Within r²SCAN+rVV10, HRbS$_3$ (space group #4) is found to have a formation energy of -0.54 eV per atom.
C$_7$H$_{14}$Cl$_2$N$_6$OS$_2$ (space group #2) was studied in r²SCAN+rVV10, where its formation energy equals -0.23 eV per atom.
Within r²SCAN, VFeSb (space group F-43m) is found to have a formation energy of -0.12 eV per atom.
Within r²SCAN, Pa$_3$Pd$_2$Si$_4$ (space group #12) is found to have a formation energy of -0.71 eV per atom.
Within r²SCAN, ZnHg2KF8 (space group No. 2) is found to have a formation energy of -1.96 eV per atom.
Within r²SCAN, CuIn$_2$S$_4$ (space group #227) is found to have a formation energy of -0.58 eV per atom.
Within r²SCAN, ReO$_2$ (rhenium(IV) oxide) (space group #60) is found to have a formation energy of -1.64 eV per atom. Experiment gives ReO2 (Pbcn) a formation enthalpy of -445.2 kJ/mol (at 298 K, by a solid-electrolyte electrochemical cell).
AlMgScZn (space group #216) was studied in r²SCAN, where its formation energy equals -0.27 eV per atom.
Within r²SCAN+rVV10, NaPaTe$_2$ (space group #166) is found to have a formation energy of -1.06 eV per atom.
Within r²SCAN, GaHf$_2$Mo (space group #123) is found to have a formation energy of -0.37 eV per atom.
Within r²SCAN, Zr12Co6Bi (space group Im-3) is found to have a formation energy of -0.16 eV per atom.
Within r²SCAN, Li$_7$Sn$_3$ (space group #11) is found to have a formation energy of -0.43 eV per atom.
Within r²SCAN, Ho$_6$O$_{12}$Os (space group #148) is found to have a formation energy of -3.39 eV per atom.
(NH4)2HAsO4 (space group P21/c) was studied in r²SCAN+rVV10, where its formation energy equals -0.85 eV per atom. In the lab, (NH4)2HAsO4 (P21/c) shows a formation enthalpy of -1181.6 kJ/mol (single crystal, 298.15 K).
Mg$_3$Pt$_2$Y (space group #12) was studied in r²SCAN, where its formation energy equals -0.80 eV per atom.
CaF$_9$Fr$_3$Mn$_2$ (space group #164) was studied in r²SCAN+U, where its formation energy equals -3.21 eV per atom.